Calculated properties

* TaNi3 in Fmmm: DFT-LDA density of states within about 0.4 eV of the Fermi level 0.416 states/eV per atom
* K4Li4TeSe3 in Pm: GGA-PBEsol volume 24.4 Å³ per atom
* Al3As2Sb in P3m1, #156, +2% (0001) biaxial strain: HSE computed smallest direct gap 1.328 eV
* Ca3S2BrCl in Cm, #8: HSE formation energy -2.32 eV per atom
* Zn2SbTe in P-6m2, #187: HSE density of states within about 0.2 eV of the Fermi level 0.279 states/eV per atom
* Sc2RuPd in P4/mmm, #123: r²SCAN lowest optical phonon at the zone centre (negative if imaginary) 129.9 cm⁻¹
* L12 Ni3Sn in Pm-3m, #221, +1.6% [001] uniaxial strain: GGA-PBEsol density of states within about 0.2 eV of the Fermi level 0.687 states/eV per atom, mean Fermi velocity 1.485 10⁵ m/s, energy relative to the unstrained cell 1.711 meV/atom, uniaxial stress, positive in tension 2.855 GPa
* antiperovskite Ca3SnO in Pm-3m: CHGNet 0.3.0 (machine-learned potential) lowest optical phonon at the zone centre (negative if imaginary) -184.8 cm⁻¹
* NbVPt8 in Cmmm, #65, constrained to the NbVAu8 lattice: PET-OMat-S (machine-learned potential) (remark: without LO-TO splitting) highest zone-center phonon frequency 193 cm⁻¹
* MoAu6Zn in P4/mmm: GGA-PBEsol net magnetic moment 0.33 μB per atom
* Zr3MoPd2Si3 in Amm2, #38: HSE density of states within about 0.2 eV of the Fermi level 0.355 states/eV per atom
* BAs in Fm-3m: MS-PBEl formation energy 0.87 eV per atom
* CaCdGa3 in I-4m2, #119: HSE volume 21.3 Å³ per atom
* CSbO3 in R-3m: r2SCAN+rVV10 volume 12.7 Å³ per atom
* In3P2As in P-3m1, #164: GGA-PBEsol resistivity from phonons at 300 K (in the basal plane) 29.37 μΩ cm, resistivity from phonons at 300 K (along c) 28.48 μΩ cm, electron-phonon coupling constant λ 0.878, electrons' mean free path at 300 K 4.009 nm
* Rb2NaCaF6 in Fm-3m, #225: optB88-vdW (remark: doubtful: a missing or small moment may come from starting with too little spin, or none) computed band gap 0.00 eV
* CaLuTeSe in R3m: PET-OMat-S (machine-learned potential) bulk modulus 54 GPa
* perovskite KZnF3: PET-MAD-S 1.6 (machine-learned potential) volume 13.2 Å³ per atom [expt.: volume 13.29 Å³/atom (diffraction)]
* GeS2 in Pna21, #33: PET-MAD-S 1.6 (machine-learned potential) volume 24.0 Å³ per atom [expt.: GeS2 (I-42d): volume 22.88 Å³/atom (diffraction)]
* Be4CdSSe4 in Imm2, #44: PET-OMAD-S (machine-learned potential) volume 18.2 Å³ per atom
* LaLuTa2O8 in C2: HSE highest zone-centre vibration of the computed cell 825.2 cm⁻¹, energy of mixing from LuTaO4 and LaTaO4 in the C2/c structure 20.87 meV/atom
* Cr4N in Cmmm, #65, at 5 gigapascals: r²SCAN longest distance from N to its first shell of neighbours 1.922 Å, change in volume -1.643 %
* InB2N3 in P3m1: GGA-PBEsol elastic constant C44 97.40 GPa, Poisson's ratio (Hill average) 0.290, longitudinal speed of sound in a polycrystal 8.170 km/s, transverse speed of sound in a polycrystal 4.445 km/s, elastic Debye temperature 719.0 K
* Ba2CN2BrI in Cm, #8: DFT-LDA mean electronic relative permittivity 3.546, long-wavelength refractive index (mean over directions) 1.883